First-principles data

| Crystal | Symmetry | Method | Volume [Å^3/atom] | expt. |
|---|---|---|---|---|
| Ta4V | Fmmm, No. 69 | MACE-MPA-0 (machine-learned potential) | 17.4 | - |
| CaPbHfTiO6 | Pm, No. 6 | PBEsol | 13.1 | - |
| TeMoO6 | P4cc, No. 103 | r2SCAN | 13.1 | - |
| Na2TaNbO6 | P4/mmm, No. 123 | SevenNet-0 (machine-learned potential) | 12.8 | - |
| MgCdZn4O6 | Cm, No. 8 | MACE-MPA-0 (machine-learned potential) | 13.0 | - |
| Ba2HfZrO6 | P4/mmm | PBE | 14.9 | - |
| LiAgTa2O6 | R32, No. 155 | MACE-MPA-0 (machine-learned potential) | 11.8 | - |
| Y4Ti3SnO14 | R-3m, No. 166 | PBEsol | 11.8 | - |
| Ba2LaTaO6 | C2/m | SevenNet-l3i5 (machine-learned potential) | 16.6 | - |
| Hf | Cmcm, No. 63 | PET-OMat-S (machine-learned potential) | 22.4 | Hf (P63/mmc): volume = 22.35 Å³/atom (diffraction) |
| Cd3S2Se | P3m1, No. 156 | PBE | 27.3 | - |
| NbCoSn | F-43m, No. 216 | SevenNet-0+D3(BJ) (machine-learned potential) | 17.3 | volume = 17.57 Å³/atom (diffraction) |
| W2MoO9 | P-3m1, No. 164 | PBEsol | 13.7 | - |
| ordered Mg0.5Zn0.5O | R-3m, No. 166 | PW91 | 9.9 | - |
| InAlO3 | Cm | MACE-MPA-0 (machine-learned potential) | 11.8 | - |
| CaNi2Si2 | I4/mmm, No. 139 | PBE | 15.5 | - |
| RuNiAl2 | P4/mmm | PET-OMat-S (machine-learned potential) | 12.9 | - |
| MgZn2O3 | P3m1, No. 156 | SevenNet-0 (machine-learned potential) | 12.4 | - |
| antiperovskite Sc3InN | Pm-3m, No. 221 | PBEsol | 17.4 | volume = 17.60 Å³/atom (diffraction) |
| ordered GeS0.25Se0.75 | Pmc2_1, No. 26 | rev-vdW-DF2 | 22.8 | - |
| WMo3Se4S2Te2 | Pm, No. 6 | PBE+D3(BJ) | 20.4 | - |
| SrPbZrRuO6 | I-4, No. 82 | MACE-MPA-0 (machine-learned potential) | 13.6 | - |
| BaSrTa2N2O4 | I-42m, No. 121 | PBEsol | 13.4 | - |
| Li2TaNbO6 | R3, No. 146 | PBEsol | 10.5 | - |